{"formula": "Hf2NH", "sg": "P3m1, no. 156", "xc": "r²SCAN", "heat of formation [eV per atom]": -1.3}
{"formula": "ZnCo2S3", "sg": "I-4m2", "xc": "HSE", "calculated lowest direct bandgap [eV]": 3.04}
{"formula": "Zr2CN", "sg": "I4_1/amd, no. 141", "xc": "r²SCAN", "bandwidth of hyperbolic dispersion [eV]": 0.00, "C* value in CIELAB colour space": 17, "CIELAB L*": 56, "red–green coordinate a*": 17, "b*": 3, "lowest plasma energy ħω_p over all polarisations [eV]": 4.83}
{"formula": "K2AuBi", "sg": "Cmcm, no. 63", "case": "temperature: 600, bands: hse06, carriers: electrons, doping: 19", "xc": "r2SCAN's bands fitted to HSE06's (with spin-orbit coupling)", "energy gap Eg of the band structure used, at the HSE06+SOC level [eV]": 1.28}
{"formula": "LiAl3N2O2F12", "sg": "R-3m, no. 166", "xc": "HSE", "calculated lowest direct bandgap [eV]": 4.60}
{"formula": "Pt3Ga7", "sg": "Im-3m, no. 229", "xc": "r²SCAN", "density ρ [g/cc]": 10.47, "energy above the convex hull of competing phases [meV per atom]": 9, "crystal binding energy relative to isolated atoms [eV per atom]": 4.25, "density of states at the Fermi level [per eV per atom]": 0.23}
{"formula": "Lu3Sc2Ge3", "sg": "P6_3/mcm, no. 193", "xc": "GGA-PBEsol", "shear elastic modulus [GPa]": 69, "E [GPa]": 164}
{"formula": "Na2GaAlSn4", "sg": "P2_1, no. 4", "case": "temperature: 900, bands: hse06, carriers: electrons, doping: 19", "xc": "r2SCAN's bands fitted to HSE06's (with spin-orbit coupling)", "energy gap Eg of the band structure used, at the HSE06+SOC level [eV]": 0.50}
{"formula": "Ni5Al6O14", "sg": "Cmmm, no. 65", "xc": "r²SCAN", "density ρ [g/cc]": 4.82, "energy above the convex hull of competing phases [meV per atom]": 22, "crystal binding energy relative to isolated atoms [eV per atom]": 5.82}
{"formula": "perovskite KTaO3", "case": "temperature: 300", "xc": "Boltzmann equation in r2SCAN", "r2SCAN direction-averaged lattice thermal conductivity κL at room temperature [W/m-K]": 10.51, "lowest directional κL at room temperature (r2SCAN, phonon BTE) [W/m-K]": 10.51, "κL,max/κL,min at room temperature (r2SCAN, BTE)": 1.00, "mean relative phonon linewidth at room temperature (r2SCAN) [%]": 2.3, "proportion of κL due to wave-like phonon tunnelling at room temperature (Boltzmann equation, r2SCAN) [%]": 6.15, "lab value": "thermal conductivity 13.4 W/(m K) (300 K, 3-omega)"}
{"formula": "TcMn3Si4", "sg": "R3, no. 146", "xc": "r²SCAN", "orientationally averaged coefficient of linear thermal expansion αL at room temperature from fully quasiharmonic r²SCAN calculations [×10⁻⁶ K⁻¹]": 8.8, "r²SCAN fraction of the positive part of CTE(300 K) compensated by modes with γi < 0 [%]": 0.00}
{"formula": "GeNbTe", "sg": "P4/nmm", "xc": "r2SCAN+rVV10", "heat of formation [eV per atom]": -0.4}
{"formula": "Ba3BiN", "sg": "R-3m", "case": "temperature: 300", "xc": "r2SCAN+rVV10", "c-axis κ_lat at room temperature from first-principles Boltzmann transport (r²SCAN) [W/m-K]": 0.85}
{"formula": "TmTa5B12", "sg": "P6/mmm", "xc": "r²SCAN", "α²F-weighted log-average phonon energy from r2SCAN [meV]": 28.6, "r2SCAN London penetration depth λL in the clean limit [nm]": 39, "ξ_clean (r²SCAN) [nm]": 313, "superconducting gap variation over the Fermi surface (r2SCAN) [%]": 58, "twice the first moment of the Eliashberg function α²F(ω) in r2SCAN [meV²]": 1163}
{"formula": "Li16O7", "sg": "Fm-3m", "case": "element: O", "xc": "harmonic phonons in HSE06 (as a correction to r2SCAN's)", "lowest HSE06 optical phonon frequency at Γ (negative if imaginary) [1/cm]": 196, "ω_max(Γ) (HSE06, no LO-TO splitting) [1/cm]": 717, "wavenumber of the softest cell-doubling phonon with the HSE06 hybrid functional (negative when imaginary) [1/cm]": 146, "HSE06 most negative phonon frequency (0 if no imaginary modes) [1/cm]": 0, "upper limit of the phonon spectrum calculated with HSE06 [1/cm]": 717, "first moment of the normalized HSE06 phonon DOS [1/cm]": 422}
{"formula": "TaBP2O9", "sg": "Cc, no. 9", "xc": "r²SCAN", "V/N [Å³/atom]": 12}
{"formula": "monoclinic AlNbO4", "xc": "r²SCAN", "density ρ [g/cc]": 4.33, "energy above the convex hull of competing phases [meV per atom]": -27, "crystal binding energy relative to isolated atoms [eV per atom]": 6.66}
{"formula": "Mg3ZnInAsSe4", "sg": "R3m", "xc": "r²SCAN", "shear elastic modulus [GPa]": 21, "E [GPa]": 56}
{"formula": "Y2FeCo3Si4", "sg": "C222, no. 21", "xc": "r²SCAN", "density ρ [g/cc]": 5.99, "energy above the convex hull of competing phases [meV per atom]": 6, "crystal binding energy relative to isolated atoms [eV per atom]": 5.28, "density of states at the Fermi level [per eV per atom]": 0.36}
{"formula": "Ba3LaAlSiO8", "sg": "Pc, no. 7", "xc": "r²SCAN", "B0 [GPa]": 74}
{"formula": "Mg7B10O2", "sg": "R-3m, no. 166", "case": "spin-orbit: if heavy", "xc": "linear response in r2SCAN", "dimensionless e-ph coupling constant": 0.63}
{"formula": "HgZnSiO4", "sg": "I-4, no. 82", "xc": "r²SCAN", "density ρ [g/cc]": 6.02, "energy above the convex hull of competing phases [meV per atom]": 55, "crystal binding energy relative to isolated atoms [eV per atom]": 4.41}
{"formula": "LiScBi", "sg": "F-43m, no. 216", "xc": "r²SCAN", "density ρ [g/cc]": 6.55, "energy above the convex hull of competing phases [meV per atom]": 330, "crystal binding energy relative to isolated atoms [eV per atom]": 2.99, "density of states at the Fermi level [per eV per atom]": 0.57}
{"formula": "Ag4MoO4", "sg": "I-4, no. 82", "xc": "r²SCAN", "shear elastic modulus [GPa]": 17, "E [GPa]": 46}
{"formula": "Na3CaFe2(PO4)3", "sg": "C2/m, no. 12", "xc": "r2SCAN+U", "remark": "without LO-TO splitting", "maximum zone-center phonon frequency (no LO-TO splitting) [1/cm]": 1172}
{"formula": "ZnFeGaO4", "sg": "Imma", "xc": "r2SCAN+U", "heat of formation [eV per atom]": -1.9}
{"formula": "LaYZnGaGeAsO2", "sg": "R3m, no. 160", "xc": "TASK", "calculated TASK band gap indirectness (E_dir − Eg) [eV]": 0.02}
{"formula": "CoScTe", "sg": "F-43m, no. 216", "case": "(110) facet, no spin", "xc": "GGA-PBEsol", "surface formation energy [J/m2]": 1.4}
{"formula": "WTeSe", "sg": "R3m, no. 160", "xc": "r2SCAN+rVV10", "V/N [Å³/atom]": 23}
{"formula": "Sn2GeTe3", "sg": "P31", "xc": "Boltzmann equation in r2SCAN", "κL,max/κL,min at room temperature (r2SCAN, BTE)": 1.56, "lowest directional κL at room temperature (r2SCAN, phonon BTE) [W/m-K]": 0.83, "average frequency-normalised phonon linewidth at room temperature (Boltzmann transport, r2SCAN) [%]": 2.65, "average lattice thermal conductivity at room temperature from the Boltzmann transport equation with r2SCAN [W/m-K]": 1.14}
{"formula": "Zr3TaO3NS4", "sg": "P2_1, no. 4", "xc": "r2SCAN with the gap of HSE06, with independent particles", "maximum principal index of refraction at λ = 532 nm": 2.97}
{"formula": "ZnGa2GeN4", "sg": "Pmn2_1, no. 31", "case": "temperature: 300", "xc": "Boltzmann equation in the hybrid HSE06", "average κL at room temperature (HSE06, BTE) [W/m-K]": 92.12, "lowest principal lattice thermal conductivity (LTC) at room temperature from an HSE06 phonon BTE calculation [W/m-K]": 89.11, "κL,max/κL,min at room temperature (HSE06, BTE)": 1.08, "average fractional linewidth Γ/ω at room temperature from the HSE06 phonon BTE [%]": 0.45, "relative coherence contribution to the lattice thermal conductivity at room temperature (BTE, HSE06) [%]": 0.25}